Computed values

Within r2SCAN meta-GGA, wolframite InTaO4 (space group P2/c) is found to have a bulk modulus of 190 GPa. Experiment gives InTaO4 (P2/c) a bulk modulus of 179 GPa (powder, X-ray diffraction under pressure).